Calculated properties

| compound | space group | case | experiment | method | remark | result |
|---|---|---|---|---|---|---|
| KCaBr3 | Cmcm | -0.75% biaxial strain in the (001) plane | - | hybrid DFT (HSE06) | - | unit-cell parameter a 4.256 Å; unit cell dimension b 14.24 Å; c-axis length 10.84 Å; density 3.226 g/cm3; average distance from each atom to its closest neighbor 2.979 Å; shortest bond length from Ca to its first coordination sphere 2.891 Å |
| Mo$_2$O$_8$Zr | C2/m, monoclinic | - | Mo2O8Zr (phase not stated): density = 3.9 g/cm³ | r2SCAN+D3(BJ) | - | unit-cell parameter a 9.809 Å; unit cell dimension b 6.001 Å; density 4.233 g/cm3; average distance from each atom to its closest neighbor 1.786 Å; β (conventional cell) 94.12 deg; shortest bond length from Mo to its first coordination sphere 1.710 Å |
| N$_3$Nb$_5$Ta | Cm, monoclinic | - | - | DFT (r2SCAN) | - | unit-cell parameter a 5.303 Å; unit cell dimension b 9.168 Å; c-axis length 4.975 Å; density 9.441 g/cm3; average distance from each atom to its closest neighbor 2.153 Å; β (conventional cell) 90.14 deg |
| AcBrS | P4/nmm, tetragonal | -1.2% uniaxial deformation along [001] | - | DFT (r2SCAN) | - | unit-cell parameter a 5.140 Å; c-axis length 7.251 Å; density 5.877 g/cm3; average distance from each atom to its closest neighbor 3.093 Å; shortest bond length from S to its first coordination sphere 2.966 Å; longest S bond length in the first coordination shell 2.966 Å |
| Mg2PN3 | Cmc21 | - | a = 9.759, b = 5.635, c = 4.743 Å (diffraction, on the paper's own axes) | DFT (r2SCAN) | - | unit-cell parameter a 9.712 Å; unit cell dimension b 5.645 Å; c-axis length 4.692 Å; density 3.140 g/cm3; average distance from each atom to its closest neighbor 1.777 Å; shortest bond length from N to its first coordination sphere 1.615 Å |
| Hg$_2$MgTe$_5$Zn$_2$ | R3m, rhombohedral | - | - | DFT (r2SCAN) | - | unit-cell parameter a 4.496 Å; c-axis length 55.36 Å; density 6.140 g/cm3; average distance from each atom to its closest neighbor 2.722 Å |
| AlGa$_2$InSe$_3$Te | Cm, monoclinic | (100) plane strained biaxially by +0.8% | - | r2SCAN+D3(BJ) | - | unit-cell parameter a 16.86 Å; unit cell dimension b 3.921 Å; c-axis length 6.797 Å; density 4.815 g/cm3; average distance from each atom to its closest neighbor 2.525 Å; shortest bond length from In to its first coordination sphere 2.580 Å |
| In4As2NP | Cm | at 1 GPa | - | DFT (r2SCAN) | - | unit-cell parameter a 15.00 Å; unit cell dimension b 4.071 Å; c-axis length 7.031 Å; density 5.707 g/cm3; average distance from each atom to its closest neighbor 2.383 Å; shortest bond length from In to its first coordination sphere 2.220 Å |
| Rh2O3(II)-type Al$_2$O$_3$ | - | - | Al2O3 (phase not stated): density = 4 g/cm³ (fiber) | DFT (r2SCAN) | - | unit-cell parameter a 7.018 Å; unit cell dimension b 4.798 Å; c-axis length 4.939 Å; density 4.072 g/cm3; average distance from each atom to its closest neighbor 1.857 Å |
| HgBr | I4/mmm | - | a = 4.65, c = 11.12 Å (calomel type (D3_1)) | HSE06+D3 | doubtful: two programs disagree under rev-vdW-DF2 | unit-cell parameter a 4.765 Å |
| As$_3$GaIn$_4$P$_2$ | R3m, rhombohedral | external pressure of 3 GPa | - | DFT (r2SCAN) | - | unit-cell parameter a 4.137 Å; c-axis length 50.93 Å; density 5.384 g/cm3; average distance from each atom to its closest neighbor 2.512 Å; shortest bond length from Ga to its first coordination sphere 2.419 Å; longest Ga bond length in the first coordination shell 2.475 Å |
| BaF$_6$Mo | R-3, rhombohedral | - | - | DFT (PBEsol) | - | unit-cell parameter a 6.381 Å; c-axis length 15.65 Å; density 3.135 g/cm3; average distance from each atom to its closest neighbor 2.030 Å |